First-principles data

CuScSi (space group P6$_3$/mmc), +0.8% (0001) biaxial strain | r²SCAN-L | V/N: 16.0 Å³/atom
AlIr$_2$HfCa (space group I$\bar{4}$m2) | r2SCAN meta-GGA | V/N: 20.0 Å³/atom
AlLuMgO$_4$ (space group Imma), ε_[010] = +2%, uniaxial | DFT (PBEsol) | V/N: 11.6 Å³/atom
Li4AgCl5 (space group R3m), +1% uniaxial strain along [1-100] | PET-MAD-S 1.6 (machine-learned potential) | V/N: 21.7 Å³/atom
CrP (space group Cmcm) | TM | V/N: 11.5 Å³/atom; vs measured: CrP (Pnma): volume 12.47 Å³/atom (diffraction)
C40 NbSi2 (space group P6222) | rMS-RPBEl | V/N: 14.6 Å³/atom; vs measured: volume 14.60 Å³/atom (diffraction)
orthorhombic InS (space group Pnnm) | DFT-LDA | V/N: 22.4 Å³/atom; vs measured: volume 23.29 Å³/atom (diffraction)
W$_3$NbTi$_2$N$_6$ (space group R3) | DFT (PBEsol) | V/N: 9.8 Å³/atom
Pd$_2$ScAl$_2$ (space group C2/m) | WC | V/N: 16.6 Å³/atom
InSc$_2$N$_3$ (space group P$\bar{3}$m1), -2.4% (0001) biaxial strain | DFT (PBEsol) | V/N: 11.2 Å³/atom
Cu$_2$AgBa$_2$ (space group R$\bar{3}$m) | HSE12 | V/N: 35.2 Å³/atom
Be2Hg2ZnS5 (space group I-4m2) | DFT (PBEsol) | V/N: 19.1 Å³/atom
chalcopyrite ZnGeP2 (space group I-42d), -1% biaxial strain in the (001) plane | AM05 | V/N: 19.7 Å³/atom; vs measured: unstrained ZnGeP2 (I-42d): volume 20.05 Å³/atom (diffraction)
GaAuY (space group P6$_3$/mmc) | DFT-LDA | V/N: 19.6 Å³/atom
Sn$_3$Mo$_4$Sc$_4$Ge (space group I4mm) | PET-OMat-S (machine-learned potential) | V/N: 19.9 Å³/atom
PtPdSi (space group F$\bar{4}$3m) | vdW-DF3-opt2 | V/N: 15.4 Å³/atom